formula, symmetry, system, functional, remark, result, experiment
Sn2Ge3, "R3m, rhombohedral", -, HSE06 hybrid DFT, -, volume per atom 27.6 Å^3/atom, -
Cd2Hg2ZnTe5, "Cm, monoclinic", -, DFT-LDA, -, ΔEf -0.21 eV per atom, -
Mg3Al3Sb3SO2, Cm, -, r2SCAN meta-GGA, doubtful: the cell's symmetry or starting geometry may have kept it from a lower structure; without LO-TO splitting, highest-frequency Γ mode without LO–TO splitting 620 cm^-1, -
Ag2SbAlTe4, I-4, -, HSE06 hybrid DFT, without LO-TO splitting, highest-frequency Γ mode without LO–TO splitting 290 cm^-1, -
NaScBi2O6, "R3, rhombohedral", -, DFT (PBEsol), doubtful, mean clamped-ion dielectric constant 6.863; polarization-averaged long-wavelength refractive index 2.620, -
GaIn2AlN4, Cmmm, -, r2SCAN meta-GGA, -, calculated energy band gap 1.14 eV, -
strontium orthostannate, "Cmce, orthorhombic", under an applied pressure of 10 GPa, rigid-ion Morse (force field), doubtful, volume per atom 13.9 Å^3/atom, -
rock-salt InAs, Fm-3m, -1% biaxial strain in the (001) plane, r2SCAN meta-GGA, -, volume per atom 22.6 Å^3/atom, unstrained InAs (F-43m): volume 27.79 Å³/atom (diffraction)